Simulation summary

Q: What does HSE06 give for orthorhombic sodium niobate (NaNbO<sub>3</sub>) (Pmc2<sub>1</sub>, no. 26)?
A: The calculated minimum direct band gap is 3.84 eV.
Measurements on NaNbO3 (Pmc21) find an optical gap of 3.52 eV (orthorhombic, powder, diffuse reflectance Tauc plot).

Q: What does r2SCAN give for Co2Mn3CrO8 (R-3m)?
A: The ΔH<sub>f</sub> is -1.89 eV per atom.

Q: What does PBE give for hexagonal Sc<sub>6</sub>SnB<sub>10</sub> (P-6m2, no. 187) (no spin)?
A: The ΔH<sub>f</sub> is -0.80 eV per atom.

Task: estimate the r2SCAN result for orthorhombic Li<sub>7</sub>Si<sub>2</sub>O<sub>6</sub>(AsO<sub>4</sub>) (Pmn2<sub>1</sub>, no. 31).
Answer: atomic volume 10.1 A^3/atom

Q: What does r2SCAN give for monoclinic FeRuO<sub>3</sub>F<sub>2</sub> (Cc, no. 9)?
A: The atomic volume is 10.9 A^3/atom.

Task: estimate the r²SCAN+U result for orthorhombic ZnMnF<sub>4</sub> (Pnc2, no. 30).
Answer: atomic volume 12.1 A^3/atom

Task: estimate the r2SCAN result for tetragonal Li<sub>2</sub>CuGe (P4/nmm, no. 129).
Answer: crystal density 4.65 g/cc, energy of cohesion 3.02 eV per atom and electronic DOS g(E<sub>F</sub>) 0.26 per eV per atom

Q: What does r2SCAN give for monoclinic Y<sub>2</sub>MgSiO<sub>6</sub> (P2<sub>1</sub>/c, no. 14)?
A: The ΔH<sub>f</sub> is -3.46 eV per atom.

Task: estimate the r2SCAN result for FeCuBaSe3 (Ama2).
Answer: maximum local moment m<sub>max</sub> 3.15 Bohr magnetons, μ_0M_s 0.00 T and energetic preference for ferromagnetism over the lowest-lying alternative ordering -282 meV per magnetic atom

Q: What does LAK give for MgBe2As2 (P-3m1)?
A: The calculated smallest vertical gap minus band gap with the Lebeda–Aschebrock–Kümmel (LAK) functional is 2.13 eV.

Task: estimate the HSE06 result for hexagonal FeInO<sub>3</sub> (P6<sub>3</sub>/mmc, no. 194).
Answer: ΔH<sub>f</sub> -1.69 eV per atom

Q: What does r2SCAN give for V2MnSi2 (P4/mbm)?
A: The ΔH<sub>f</sub> is -0.49 eV per atom.

Q: What does r2SCAN give for trigonal RhZr<sub>2</sub>Se<sub>6</sub> (P-31m, no. 162)?
A: The relative contribution of selenium p orbitals to the density of states at the Fermi energy is 69 %.

Q: What does PBEsol+DMFT at 600 K with J = 0.44 eV and a fixed double counting, paramagnetic give for Co2NbGa (Fm-3m) (j: 0.44, double counting: fixed, kelvin: 600)?
A: The gap in the paramagnetic DMFT spectral function is 0.0 eV, the m*/m<sub>DFT</sub> from DMFT is 1.6, the Sommerfeld parameter γ per f.u. in dynamical mean-field theory (DMFT) is 20.9 mJ/(mol K²), the largest long-lived local moment of the paramagnet along a single axis from dynamical mean-field theory is 0.4 Bohr magnetons and the largest DMFT instantaneous local moment m<sub>inst</sub> along the spin quantisation axis is 1.68 Bohr magnetons.

Task: estimate the r²SCAN0 result for β-boron oxide.
Answer: atomic volume 7.3 A^3/atom
Experiment gives B2O3 (P3121) a volume of 9.05 Å³/atom (diffraction).

Q: What does r²SCAN+rVV10 give for monoclinic YCF (C2/m, no. 12)?
A: The crystal density is 4.59 g/cc, the E<sub>compound</sub> − E<sub>competing</sub> phases is 131 meV per atom, the energy of cohesion is 6.48 eV per atom and the electronic DOS g(E<sub>F</sub>) is 0.27 per eV per atom.